Computed values

formula, symmetry, theory, result, lab value
Li3Ca2ZnN3, #187, r²SCAN, formation enthalpy -0.55 eV per atom, -
Li11Sr2N5, #65, r²SCAN, V/N 13.2 Å³/atom, -
MnCu4In, F-43m, r²SCAN, formation enthalpy -0.06 eV per atom, -
Li2Mn2O3, I-4m2, r²SCAN, maximum local magnetic moment 3.86 Bohr magnetons; volume magnetization μ0M 0.00 T; magnetic energy difference ΔE = E_other − EFM (lowest-energy other order) -248 meV per magnetic atom, -
AsTe, P21/c, vdW-DF-cx, net magnetization 0.00 μB/atom, -
TlIrOCl4, #12, vdW-DF3-opt2, net magnetization 0.00 μB/atom, -
SnI2F2, P2/c, r2SCAN+rVV10, formation enthalpy -1.51 eV per atom, -
Y2CI2, #164, r2SCAN+D4, V/N 27.3 Å³/atom, -
PbCu2O2, P21/c, r²SCAN, V/N 15.0 Å³/atom, PbCu2O2 (C2/c): volume 15.08 Å³/atom (diffraction)
H7P3O5Cl2, #1, r2SCAN+D4, V/N 14.0 Å³/atom, -
Cs3CuCoO4, #11, "the learned potential PET-OMATPES, at its own relaxed structure and not DFT's", "volume after relaxation with a machine learning potential 22.79 Å³/atom; E_f (MLIP energies, MLIP-relaxed geometries) -1.244 eV per atom; machine-learned force field energy above the hull of competing phases at MLFF-optimised geometries 52 meV per atom", -
NaV2F6, #125, r²SCAN, ρ_calc 3.33 g cm⁻³; decomposition energy ΔEd (compound minus competing phases) 24 meV per atom; E_coh per atom 4.91 eV per atom, -
rhombohedral Pb2ScNbO6, #146, r2SCAN+rVV10, theoretical dE_g/d ln V 4.60 eV; hydrostatic pressure coefficient of Eg -39.2 meV per GPa, -
La2GeI2, #166, HSE06, theoretical Eg (direct) 0.76 eV, -
CuS, #225, PBE, V/N 14.6 Å³/atom, CuS (P63/mmc): volume 16.97 Å³/atom (diffraction)
HClO, #76, r2SCAN+D4, formation enthalpy -0.42 eV per atom, -